| compound | symmetry | system | theory | remark | result | observed |
|---|---|---|---|---|---|---|
| BaH2TeO2F4 | Pmn21, #31 | - | DD-RSH-CAM with spin-orbit coupling | - | theoretical smallest vertical gap relative to the band gap E_g, both from DD-RSH-CAM 0.03 eV | - |
| ZnPt(CN)4 | I-4m2 | - | r²SCAN | - | high-frequency dielectric constant 2.94; frequency of the lowest Γ-point optical mode 68 1/cm; maximum phonon frequency ω_max at Γ (with NAC) 2281 1/cm | - |
| CaMnZnP2 | P3m1 | - | r²SCAN | - | magnetization M 0.00 μB/atom | - |
| KAsF6 | P312, #149 | - | r2SCAN+rVV10 | without LO-TO splitting | highest phonon wavenumber at q = 0 (without LO–TO splitting) 692 1/cm | KAsF6 (R-3): highest zone-centre phonon 703 cm⁻¹ (powder, infrared absorption) |
| KInI2 | R-3m | - | r²SCAN | - | r2SCAN electronic dielectric constant 3.96 | - |
| Ba2PbHfO6 | R-3 | - | HSE | - | theoretical E_g (direct) 3.92 eV | - |
| CuBe2BS4 | I-4, #82 | - | HSE | - | cell volume per atom 14.3 Å³ per atom | - |
| VO(OH) | Pc, #7 | - | r2SCAN+D4 | - | cell volume per atom 8.2 Å³ per atom | - |
| Li2CeP2 | P-3m1, #164 | - | r²SCAN | - | crystal density 3.61 g/cm^3; formation energy with respect to competing phases 10 meV/atom; cohesive energy 3.93 eV per atom | density 3.41 g/cm³ (anti-Ce2O2S (La2O3) type) |
| PbBeGeO4 | I-4, #82 | - | DD-r2SCANH with spin-orbit coupling | - | excess of the smallest direct bandgap over the fundamental bandgap at the DD-r2SCANH level 0.21 eV | - |
| CuAuH2S2 | P2/c | - | r²SCAN | - | high-frequency dielectric constant 5.74 | - |
| Cs2LiAlF6 | R-3m, #166 | - | r²SCAN | - | cell volume per atom 15.4 Å³ per atom | - |
| ScGa3O6 | R3 | - | r²SCAN | - | r2SCAN electronic dielectric constant 4.16 | - |
| AcNi2 | I41/amd, #141 | - | r²SCAN | - | theoretical energy band gap 0.00 eV | - |
| Ba3Au2 | P4/mbm | - | r²SCAN | - | magnetization M 0.00 μB/atom | - |
| matlockite (PbClF) | P4/nmm, #129 | - | r2SCAN, of the electrons alone | - | n_max − n_min 0.123; refractive index n 2.083 | refractive index 2.15 (single crystal, at 420 nm) |
| NaF | P42/m, #84 | - | r2SCAN+rVV10 | - | total (electronic + ionic) dielectric constant 3.9 | NaF (NaCl type, Fm-3m): static permittivity 4.9 |
| BaMo2P2 | I4/mmm, #139 | - | r²SCAN | - | crystal density 6.20 g/cm^3; formation energy with respect to competing phases 20 meV/atom; cohesive energy 4.79 eV per atom; D(E_F) 0.50 per eV per atom | - |
| HfV2 | I41/amd, #141 | nonmagnetic calculation | r²SCAN | - | E_f 0.06 eV per atom | - |
| LiMgIn2 | Pmm2 | - | r²SCAN | - | flat-surface solar absorptance 20 %; quasi-static Q_LSPR (−ε_1/ε_2) at 250 nm 2.62; reflectance at 250 nm 77 %; daylight transmittance at a film thickness of 10 nm 24 %; reflectivity difference ΔR between polarisations at λ = 250 nm 3 points; intermediate-to-maximum principal plasma frequency ratio 0.81 | - |
| LaTh2BiSb2 | P-3m1, #164 | - | r²SCAN | - | magnetization M 0.00 μB/atom | - |
| BaNbO2N | Pmc21, #26 | - | a calculation of effective masses (r2SCAN on HSE06's structure, without spin-orbit coupling) | or more | effective hole mass m_h* along the direction of largest mass 50 m_0 | - |
| TlGeCl3 | R3c | - | r2SCAN+rVV10 | - | magnetization M 0.00 μB/atom | - |
| Ti2GeC MAX phase | P63/mmc, #194 | - | GGA-PBEsol | - | cell volume per atom 13.0 Å³ per atom | - |